With PET-MAD-S 1.6 (machine-learned potential), we obtain for CsKP3 in Fmmm (remark: without LO-TO splitting) an ω<sub>max</sub>(Γ) of 522 cm^-1.

With DFT (PBEsol), we obtain for Cr<sub>3</sub>GaTiSe<sub>8</sub> in No. 160 (parallel spins) a magnetic moment per atom of 0.69 Bohr magnetons per atom.

With HSE06 hybrid DFT, we obtain for Co<sub>3</sub>AgCu<sub>4</sub> in No. 8 (strained +1.12% in shear between [100] and [010]) (remark: doubtful: the cells may be in different spin or electronic states, so their differences needn't come from the stated change) a magnetic moment per atom of 0.76 Bohr magnetons per atom.

Calculations on Mn<sub>2</sub>Co<sub>2</sub>Ni<sub>3</sub> in No. 65 with DFT (PBEsol) (remark: not the ground state) yield a DOS within ~0.2 eV of E<sub>F</sub> of 1.219 states/eV per atom, a spin polarization P close to the Fermi level of 13.21 % and a maximum local spin moment of 1.650 Bohr magnetons.

With SG4, we obtain for Rb4CdZnSn2 in C2/m (remark: doubtful: the gap is so narrow that the bands may be inverted) a harmonic mean of the directional hole effective masses of 0.919 m_0.

With HSE06 hybrid DFT, we obtain for Hf<sub>3</sub>B<sub>2</sub>N in No. 164 (uniaxial strain ∥ [0001]: +2.4%) a mean atomic volume of 13.3 Å³/atom.

With GFN1-xTB (tight binding), we obtain for Ti<sub>4</sub>O<sub>5</sub> in No. 87 (+1% (001) biaxial strain) a calculated energy band gap of 0.00 eV.

Calculations on ScNi<sub>2</sub>B<sub>2</sub>C in No. 139 with DFT (PBEsol) yield a formation energy per atom of -0.53 eV per atom.

Calculations on BaVI<sub>4</sub> in No. 10 (uud spin arrangement) with TPSSh yield a maximum local spin moment of 2.652 Bohr magnetons and a ΔE vs. the state converged from a ferromagnetic initial guess of -0.410 meV per V atom.

With HSE06 hybrid DFT, we obtain for NaFeSb2O6 in R3 (remark: not the ground state) a maximum local spin moment of 4.174 Bohr magnetons.

Calculations on Y<sub>2</sub>Pt<sub>4</sub>ZnPb<sub>3</sub> in No. 115 (cell parameters taken from Y<sub>2</sub>Pt<sub>4</sub>ZnGa<sub>3</sub>) with DFT (PBEsol) yield a DOS within ~0.2 eV of E<sub>F</sub> of 0.506 states/eV per atom.

With mBEEF, we obtain for SrHOBr in No. 186 (cell parameters taken from SrHOCl) a harmonic mean of the directional hole effective masses of 1.606 m_0.

When NpGa2 (P6/mmm) is measured, the ordered moment is 2.39 μB (for Np, Mössbauer spectroscopy and magnetization). With DFT (PBEsol), we obtain for NpGa<sub>2</sub> in No. 227 a DOS within ~0.2 eV of E<sub>F</sub> of 1.822 states/eV per atom, a spin polarization P close to the Fermi level of 69.73 % and a maximum local spin moment of 3.882 Bohr magnetons.

Calculations on half-Heusler TiNiGe in No. 216 (uniaxial strain ∥ [111]: +2.4%) with HSEsol yield a mean atomic volume of 14.5 Å³/atom.

Calculations on ScV<sub>2</sub>B<sub>6</sub> in No. 191 with DFT (PBEsol) yield a mean atomic volume of 8.3 Å³/atom.

With MACE-MPA-0 (machine-learned potential), we obtain for SnZr<sub>2</sub>Te<sub>3</sub>Se<sub>3</sub> in No. 156 (remark: doubtful: it includes the strain energy of another functional's geometry) a formation energy per atom of -0.82 eV per atom.